First-principles data

DFT (r2SCAN) gives the (010) face of orthorhombic yttrium cobalt carbide YCoC2 [Amm2, orthorhombic] (9.0 Å thin film) a theoretical band gap E_g of 0.00 eV.

PBE0@PBE predicts that the (100) face of tetragonal tin silicide SnSi2 [I-4m2, tetragonal] (4.1 Å thick hydrogen-passivated film) has a theoretical band gap E_g of 2.78 eV.

DFT-PBE gives cubic PbCsCl3 [Pm-3m, cubic] a theoretical band gap E_g of 2.13 eV.

r2SCAN+rVV10 predicts that hexagonal GaTlSeTe [P63mc, hexagonal] has a theoretical band gap E_g of 0.00 eV.

HSE03 predicts that the (11-20) surface of TlBiSe2 [R-3m] (4.3 Å film) has a theoretical band gap E_g of 2.13 eV.

Experiment gives NaI (Fm-3m) a band gap of 5.9 eV (rock salt, mostly low-temperature values). HSE06@PBE predicts that rock-salt NaI has a theoretical band gap E_g of 4.56 eV.

DFT-PBEsol gives a film, in (0001) orientation, of TaMo4 intermetallic (t_film ≈ 14 Å, surface ∥ parent {111}_cubic) a theoretical band gap E_g of 0.00 eV.

DFT-PBE gives the (010) face of monoclinic magnesium tin oxide MgSnO2 [P21/m, monoclinic] (3.5 Å thin film) a theoretical band gap E_g of 1.71 eV.

hybrid DFT (HSE06) predicts that the (11-20) face of rhombohedral CdPb4STe4 [R3m, rhombohedral] (4.4 Å thin film) has a theoretical band gap E_g of 1.86 eV.

HSE06@PBE predicts that the (010) surface of GeSiO4 [Cc] (13.3 Å film) has a theoretical band gap E_g of 3.23 eV.

DFT (r2SCAN) gives tetragonal gallium aluminum antimonide Ga2AlSb3 [I-4m2, tetragonal] a theoretical band gap E_g of 0.73 eV.

optB88-vdW predicts that a sheet of VPBr [P3m1] (1 layer) has a theoretical band gap E_g of 0.00 eV.

hybrid DFT (HSE06) gives rhombohedral YScLaSbO6 [R3, rhombohedral] a theoretical band gap E_g of 4.01 eV.

rev-vdW-DF2 gives tetragonal SrAl4 intermetallic [I4/mmm, tetragonal] a theoretical band gap E_g of 0.00 eV.

r2SCAN0 gives tetragonal SnTiSrBaO6 [I-4, tetragonal] a theoretical band gap E_g of 5.40 eV.

PBE+D3 gives an isolated sheet of rhombohedral indium gallium selenide InGaSe2 [R3m, rhombohedral] (layer number N = 1) a theoretical band gap E_g of 1.61 eV.

DFT-PBE gives TiCr2Si6 [C222] a theoretical band gap E_g of 0.00 eV.

DFT-PBE predicts that cubic Al4SbAs3 [P-43m, cubic] has a theoretical band gap E_g of 0.72 eV.

In experiments on Sb2SeTe2 (alloy, R-3m), the band gap is 0.42 eV (98 K, FTIR). vdW-DF-C09 predicts that rhombohedral Sb2SeTe2 [R3m, rhombohedral] (remark: doubtful: the gap is so narrow that the bands may be crossed or inverted) has a theoretical band gap E_g of 0.14 eV.

Measurements on bulk SiO2 (quartz, P3121) find a band gap of 9.0 eV (approximate). HSE06@PBE gives the (0001) face of α-quartz SiO2 [P3121, trigonal] (7.3 Å thin film) a theoretical band gap E_g of 5.53 eV.

In the lab, bulk MgTe (β, wurtzite, P63mc) shows a band gap of 3.49 eV (direct). DFT-PBEsol predicts that the (11-20) surface of wurtzite MgTe [P63mc] (6.8 Å film) has a theoretical band gap E_g of 2.67 eV.

Measurements on AgCl (Fm-3m) find a band gap of 3.25 eV (indirect). GFN1-xTB (tight binding) predicts that rock-salt AgCl [Fm-3m, cubic] has a theoretical band gap E_g of 1.88 eV.

DFT (r2SCAN) gives monoclinic tantalum niobium carbide Ta5NbC3 [Cm, monoclinic] a theoretical band gap E_g of 0.00 eV.

DFT-PBE predicts that a film, in (101) orientation, of calcium iron phosphide CaFe2P2 (approx. thickness 7 Å, Sb instead of the outermost P) has a theoretical band gap E_g of 0.00 eV.

When bulk NbC0.5 (alloy, orthorhombic) is measured, the band gap is 0 eV (a metal, no gap). DFT-PBE gives the (10-10) face of trigonal niobium carbide Nb2C [P-3m1, trigonal] (16.3 Å thin film) a theoretical band gap E_g of 0.00 eV.

hybrid DFT (HSE06) predicts that the (110) face of cubic CaHF [F-43m, cubic] (11.5 Å thin film) has a theoretical band gap E_g of 4.79 eV.

When GaCuSe2 (I-42d) is measured, the band gap is 1.68 eV (bulk). DFT (r2SCAN) predicts that chalcopyrite GaCuSe2 has a theoretical band gap E_g of 0.56 eV.

PBE+D4 gives cubic aluminum indium phosphide Al3InP4 [P-43m, cubic] a theoretical band gap E_g of 1.75 eV.

DFT-PBE gives the (11-20) face of trigonal SnSi2Ge3 [P3m1, trigonal] (6.1 Å thick hydrogen-passivated film) a theoretical band gap E_g of 1.56 eV.

hybrid DFT (HSE06) gives a (001) film of Rb2CaH4 (about 15 Å thick, with Br for the outermost H) a theoretical band gap E_g of 4.80 eV.

HSE06@PBE predicts that monoclinic mercury aluminum indium selenide HgAlInSe4 [C2, monoclinic] has a theoretical band gap E_g of 1.76 eV.

DFT (LDA) gives hexagonal yttrium scandium boride YSc3B8 [P6/mmm, hexagonal] a theoretical band gap E_g of 0.00 eV.